First-principles data

beta-GaS (P63/mmc) | rev-vdW-DF2 | average volume per atom: 22.0 Å^3/atom [measured: volume = 21.57 Å³/atom (diffraction)]
ordered HfGe₀.₅Si₁.₅ (Amm2, orthorhombic), (001)-oriented surface | r²SCAN | γ_surf: 1.88 J m⁻²
ordered Sr₀.₂₅Ca₀.₇₅HfO₃ (R3, rhombohedral) | HSE06 | theoretical electronic band gap: 6.22 eV
Ac2Th2O7 (Fd-3m) | r2SCAN+rVV10 | average volume per atom: 17.5 Å^3/atom
Rb12AgU5Br36 (P-1) | r2SCAN+U (remark: the magnetic order is undecided) | highest magnetic moment on any atom: 1.93 μB | Js: 0.03 T
LiSbSe2 (Fd-3m) | r2SCAN+rVV10 | mass per unit volume: 5.20 g/cm³ | energy above the convex hull of competing phases: 10 meV atom⁻¹ | E_coh per atom: 3.15 eV atom⁻¹
ScHf2NbC3N (Pmma), (001) surface | r²SCAN | γ_surf: 1.47 J m⁻²
N1 Sc1 Ti1 (F-43m, cubic) | r²SCAN | theoretical electronic band gap: 0.00 eV
Ge9 Se2 (P-3m1, trigonal) | r2SCAN+rVV10 | shear modulus of elasticity: 41 GPa | Young modulus: 102 GPa
Cu2MgZrO4 (Pbcm) | r²SCAN | average volume per atom: 12.6 Å^3/atom
scandium monoiodide (P4/nmm, tetragonal) | r2SCAN+rVV10 | E_f: -0.89 eV atom⁻¹
ordered LiAlTe₁.₅Se₀.₅ (C2, monoclinic) | HSE06+D3 | average volume per atom: 26.3 Å^3/atom
Ba1 Hf6 N9 Rb1 (C2, monoclinic) | r²SCAN | net spin moment: 0.00 Bohr magnetons per atom
Rb1 S2 Tb1 (R-3m, rhombohedral) | HSE06 (remark: 4f levels left out) | theoretical electronic band gap: 3.21 eV
Rh2InAs (P21/c) | r²SCAN | average volume per atom: 17.0 Å^3/atom
ordered PbZr₀.₅Ti₀.₅O₄ (P2/c, monoclinic) | HSE06 | theoretical electronic band gap: 3.28 eV
Ag1 Ga1 S4 Zn2 (I-42m, tetragonal) | HSE06 | theoretical direct gap Eg^dir: 2.65 eV | theoretical band gap including spin-orbit coupling: 2.65 eV | mass per unit volume: 4.35 g/cm³ | energy above the convex hull of competing phases: 8 meV atom⁻¹
Ba2 Cu2 F1 Mg1 O5 Sc1 Se1 Sr2 Te1 (P4/nmm, tetragonal), (001)-oriented surface | r2SCAN+rVV10 | E_vac − E_CBM (semilocal DFT): -0.41 eV | semilocal ionization energy: 1.40 eV
Bi1 Th1 Zr1 (P4/nmm, tetragonal), (001)-oriented surface | r2SCAN+rVV10 | work function: 2.65 eV
Ir1 Os1 (P4/mmm, tetragonal) | r²SCAN | mass per unit volume: 22.52 g/cm³ | energy above the convex hull of competing phases: 64 meV atom⁻¹ | E_coh per atom: 7.57 eV atom⁻¹ | N(EF): 0.76 per eV per atom
RbKO (F-43m) | r²SCAN | mass per unit volume: 3.30 g/cm³ | energy above the convex hull of competing phases: 13 meV atom⁻¹ | E_coh per atom: 2.58 eV atom⁻¹
Ba1 Mn1 O2 (P3₁21, trigonal), (0001)-oriented surface | the study of adsorption in HSE06+D4 (starting from r2SCAN's structures) | hydrogen adsorption energy E_ads at the HSE06-D4 level: -0.93 eV
Sr23SiO24 (Cm) | r²SCAN | net spin moment: 0.00 Bohr magnetons per atom
Co8 Li3 Si8 Ti3 V5 (Pmm2, orthorhombic) | r²SCAN | theoretical band gap volume deformation potential: 0.03 eV | hydrostatic pressure coefficient of Eg: -0.2 meV per GPa | theoretical volume deformation potential of the minimum direct band gap: -0.69 eV
Ba2 Hf1 O6 Si1 (Fm-3m, cubic) | r²SCAN | E_f: -3.29 eV atom⁻¹
O14 Sb5 Sc1 (P-1, triclinic), (100)-oriented surface, on: cation | r²SCAN (remark: with the H2O split) | energy change upon H₂O adsorption on a metal or metalloid ion: -1.44 eV | cation-site adsorption energy of H₂O relative to that of NH₃: 0.15 eV
Bi4 Pb3 Pd3 (I-43d, cubic), (310)-oriented surface | r2SCAN+rVV10 | γ_surf: 0.60 J m⁻²
Mg10In2O13 (P-1), no spin | r²SCAN | mass per unit volume: 4.44 g/cm³ | E_coh per atom: 5.05 eV atom⁻¹
Mg1 S4 Sb2 (C2/m, monoclinic), Sn_Sb center | the study of a defect (r2SCAN+rVV10, against HSE06's band edges, with one trapped carrier's self-interaction removed) | dopant formation energy ΔEf at EF = E_VBM + Eg/2: 0.46 eV
Ba1 In1 La1 O6 Si1 (F-43m, cubic) | HSE06 | theoretical electronic band gap: 4.55 eV
ordered NaSn₀.₇₅Ge₀.₂₅P (P3m1, trigonal), (0001)-oriented surface | r2SCAN+rVV10 | γ_surf: 0.56 J m⁻²
PdHfTi2S6 (P312), (0001) surface | r²SCAN | work function: 4.94 eV